antiperovskite Ca3SnO | HSE06 hybrid DFT | volume 22.6 Å³ per atom [experimental value: volume 22.59 Å³/atom (diffraction)]
YSiNO2 (Imma) | r2SCAN meta-GGA | volume 9.5 Å³ per atom [experimental value: YSiNO2 (Cmcm): volume 12.95 Å³/atom (diffraction)]
FeTi2Si2 (C2/m), -1% biaxial strain in the (001) plane | DFT-LDA | volume 13.2 Å³ per atom
CrIr2Ni9 (P4/mmm) | SevenNet-l3i5 (machine-learned potential) | volume 11.4 Å³ per atom
CH4N2Se (P21/c) | HSE06+D3 | volume 13.1 Å³ per atom
Ca4CdPb2 (R-3m) | N12 | volume 31.7 Å³ per atom
W3MoGe2Si6 (Pm) | r2SCAN meta-GGA | volume 13.8 Å³ per atom
titanium digermanide (TiGe2) (I4/mmm) | DFT (PBEsol) | volume 15.7 Å³ per atom [experimental value: TiGe2 (Fddd): volume 15.97 Å³/atom (diffraction)]